First-principles data

DFT-PBEsol run on CuCd₂GaTe₄ (space group I-42m, tetragonal) finished: elastic tensor component C33 = 66.86 GPa, elastic tensor component C44 = 25.56 GPa, Poisson's ratio from the Hill-averaged bulk and shear moduli = 0.327, aggregate compressional wave velocity V_P = 3.519 km/s, aggregate shear-wave velocity V_S = 1.784 km/s, elastic Debye temperature θ_D = 191.3 K
PET-OMAD-S+D3(BJ) (machine-learned potential) run on Li₂ZnSiSe₂Te₂ (space group C2, monoclinic) finished: cell volume per atom = 23.6 Å^3/atom
DFT (LDA) run on BaCa₃S₄ (space group P4/mmm, tetragonal) (remark: doubtful) finished: hole eff. mass (directional harmonic avg.) = 0.624 m_0
DFT-HSE06 run on InSb (indium antimonide) (space group R-3m, rhombohedral) finished: cell volume per atom = 27.9 Å^3/atom [measured: InSb (F-43m): volume 33.85 Å³/atom (diffraction)]
BEEF-vdW run on Cs5KP2 (space group P-6m2) finished: DOS within ~0.2 eV of E_F = 0.394 states/eV per atom
DFT-r2SCAN run on TiMoCo8Al2 (space group P3m1) finished: DOS within ~0.4 eV of E_F = 0.952 states/eV per atom, spin polarization near the Fermi level = -39.01 %, largest atomic spin magnetic moment = 1.812 μ_B
DFT-r2SCAN run on Zn3Al2O6 (space group R3m) finished: m_e* = 0.33 m_0
MS1 run on Ce₂GeCl₂ (space group P-3m1, trigonal), under 4 GPa finished: magnetization M = 0.40 μB per atom